Computed values

According to r2SCAN+U ΔSCF, scaled to measurement, monoclinic Gd1 La1 O5 Si1 in P2$_{1}$/c (site: Gd) has an E$_{abs}$(Ce³⁺, lowest 4f→5d) of 3.37 eV and a 5d-to-4f radiative transition energy of trivalent cerium of 3.08 eV.
According to r2SCAN+U ΔSCF, scaled to measurement, rhombohedral strontium orthoborate in R$\bar{3}$c has an E$_{abs}$(Ce³⁺, lowest 4f→5d) of 3.43 eV and a 5d-to-4f radiative transition energy of trivalent cerium of 3.07 eV.
According to PBEsol ΔSCF, scaled to measurement, monoclinic C2 Gd1 K1 O6 in C2/c has an E$_{abs}$(Ce³⁺, lowest 4f→5d) of 3.44 eV and a 5d-to-4f radiative transition energy of trivalent cerium of 3.15 eV.
At the r2SCAN+U ΔSCF, scaled to measurement level, monoclinic Al7 Ca2 Gd4 N1 O23 Si3 in C2 (site: Gd1) shows an E$_{abs}$(Ce³⁺, lowest 4f→5d) of 2.03 eV and a 5d-to-4f radiative transition energy of trivalent cerium of 1.64 eV.
At the PBEsol ΔSCF, scaled to measurement level, monoclinic Gd$_{3}$O(CO$_{3}$)$_{3}$(OH) in C2 (site: Gd6) shows an E$_{abs}$(Ce³⁺, lowest 4f→5d) of 3.56 eV and a 5d-to-4f radiative transition energy of trivalent cerium of 2.72 eV.
According to r2SCAN+U ΔSCF, scaled to measurement, SrCa3Lu8O16 in Pmn21 (site: Ca1) has an E$_{abs}$(Ce³⁺, lowest 4f→5d) of 2.93 eV and a 5d-to-4f radiative transition energy of trivalent cerium of 2.63 eV.
At the PBEsol ΔSCF, scaled to measurement level, orthorhombic Al1 Ba1 La1 O5 Sr1 in Ima2 shows an E$_{abs}$(Ce³⁺, lowest 4f→5d) of 2.85 eV and a 5d-to-4f radiative transition energy of trivalent cerium of 2.54 eV.
According to r2SCAN+U ΔSCF, scaled to measurement, monoclinic B2 La1 Lu1 O6 in P2$_{1}$/c has an E$_{abs}$(Ce³⁺, lowest 4f→5d) of 3.44 eV and a 5d-to-4f radiative transition energy of trivalent cerium of 3.08 eV.
According to r2SCAN+U ΔSCF, scaled to measurement, NaLa(CN2)2 in I422 has an E$_{abs}$(Ce³⁺, lowest 4f→5d) of 3.15 eV and a 5d-to-4f radiative transition energy of trivalent cerium of 2.99 eV.
According to PBEsol ΔSCF, scaled to measurement, tetragonal Ca1 Cs2 F2 H2 in I4/mmm has an E$_{abs}$(Ce³⁺, lowest 4f→5d) of 3.31 eV and a 5d-to-4f radiative transition energy of trivalent cerium of 3.07 eV.
At the r2SCAN+U ΔSCF, scaled to measurement level, monoclinic La1 Lu1 O5 Si1 in P2$_{1}$/c shows an E$_{abs}$(Ce³⁺, lowest 4f→5d) of 3.66 eV and a 5d-to-4f radiative transition energy of trivalent cerium of 3.06 eV.
At the r2SCAN+U ΔSCF, scaled to measurement level, hexagonal F1 La1 O3 Si1 in P$\bar{6}$2c (remark: in a strongly distorted host) shows an E$_{abs}$(Ce³⁺, lowest 4f→5d) of 4.67 eV and a 5d-to-4f radiative transition energy of trivalent cerium of 4.07 eV.